Simulation summary

According to r2SCAN+U, monoclinic Ac2CoInO6 (C2/m) has a cell volume per atom of 13 Å^3/atom.
At the DFT (PBE) level, rhombohedral Gd2Co6Ni11 (R-3m) shows a cell volume per atom of 13 Å^3/atom.
Measurements on CsInI4 (P21/c) find a volume of 47.41 Å³/atom (diffraction). According to DFT (PBE), orthorhombic CsInI4 (F222) has a cell volume per atom of 145 Å^3/atom.
At the DFT (PBE) level, monoclinic Pb2Hf5O12 (C2) shows a cell volume per atom of 15 Å^3/atom.
At the r2SCAN+U level, monoclinic Mn(AsF6)F2 (C2) shows a cell volume per atom of 12 Å^3/atom.
According to r2SCAN meta-GGA, tetragonal SrAlBO4 (I-4) has a cell volume per atom of 12 Å^3/atom.
At the r2SCAN meta-GGA level, orthorhombic AgAsTeO6 (Imma) shows a cell volume per atom of 13 Å^3/atom.
At the r2SCAN meta-GGA level, tetragonal NdPd6Pb (P4/mmm) shows a cell volume per atom of 18 Å^3/atom.
At the r2SCAN+rVV10 level, hexagonal BeScNS (P6_3mc) shows a cell volume per atom of 13 Å^3/atom.
According to r2SCAN meta-GGA, cubic ScMnCo4 (F-43m) has a cell volume per atom of 13 Å^3/atom.
According to r2SCAN+U, Na3MnRhO3F2 (P3m1) has a cell volume per atom of 12 Å^3/atom.
According to r2SCAN meta-GGA, cubic La3ZnBr3 (Pm-3m) has a cell volume per atom of 33 Å^3/atom.
At the r2SCAN meta-GGA level, tetragonal Na2RaSiO4 (I-42m) shows a cell volume per atom of 15 Å^3/atom.
According to r2SCAN meta-GGA, tetragonal Cs2CuS2 (I4/mmm) has a cell volume per atom of 40 Å^3/atom.
According to r2SCAN meta-GGA, Lu4NiGa (Imm2) (no spin) has a cell volume per atom of 23 Å^3/atom.
At the r2SCAN meta-GGA level, monoclinic Zr6O (C2/m) shows a cell volume per atom of 20 Å^3/atom.
At the r2SCAN meta-GGA level, rhombohedral Gd4Ag15In5 (R3m) shows a cell volume per atom of 21 Å^3/atom.
According to r2SCAN meta-GGA, tetragonal RuReO4 (I4_1md) has a cell volume per atom of 11 Å^3/atom.
At the r2SCAN+rVV10 level, orthorhombic Mn2TlAsTe (Cmcm) shows a cell volume per atom of 25 Å^3/atom.
At the r2SCAN meta-GGA level, orthorhombic MgNi2P (Pnma) shows a cell volume per atom of 13 Å^3/atom.
As measured, CuCl2 (C2/m) has a volume of 21.92 Å³/atom (diffraction). According to r2SCAN+rVV10, monoclinic CuCl2 (copper(II) chloride) (C2/c) has a cell volume per atom of 20 Å^3/atom.
According to r2SCAN+U+rVV10, monoclinic Fe2OF4·4H2O (C2/m) has a cell volume per atom of 9 Å^3/atom.
According to r2SCAN meta-GGA, orthorhombic TiBe4Zn (Cmmm) has a cell volume per atom of 10 Å^3/atom.
According to r2SCAN+rVV10, 1144-type KCaFe4As4 has a cell volume per atom of 20 Å^3/atom.